Formula, Space group, System, Functional, Result, expt.
Al2 Ga1 In1 P4, R3m, "(112̄0) surface, 5.9 Å thick", DFT (PBEsol), surface energy per unit area 0.91 J/m2, -
Pd (palladium), -, "slab model of the (001) surface, thickness ≈ 14 Å, Rh substituted for the outermost Pd", DFT (PBEsol), D(E) averaged from about 0.2 eV below to about 0.2 eV above E_F 2.212 states/eV per atom, -
layered hexagonal scandium nitride, -, -, PET-OMAD-S (machine-learned potential), mean atomic volume 13.1 Å³ per atom, ScN (Fm-3m): volume 10.94 Å³/atom (diffraction)
Al6 Ca1 O13 Sr3, R3m, -, SevenNet-l3i5 (machine-learned potential), E_form -3.03 eV atom⁻¹, -
GeSiCSn, R3m, -, DFT (PBEsol), D(E) averaged from about 0.4 eV below to about 0.4 eV above E_F 0.063 states/eV per atom, -
CaZnBiF, P4/nmm, "(100) surface, 8.4 Å film", DFT (PBEsol), valence band maximum below the vacuum level 2.73 eV, -
ferroelectric lithium niobate, R3c, "(112̄0) surface, 7.7 Å thick", HSE06@PBE, calculated smallest valence-to-conduction band gap at the same k-point 4.867 eV, "bulk LiNbO3 (R3c): smallest direct gap 4.0 eV (single crystal, 298 K, direct transition)"
ordered WSi₁.₅Ge₀.₅, Amm2, -, DFT (r2SCAN), calculated VBM–CBM gap 0.00 eV, -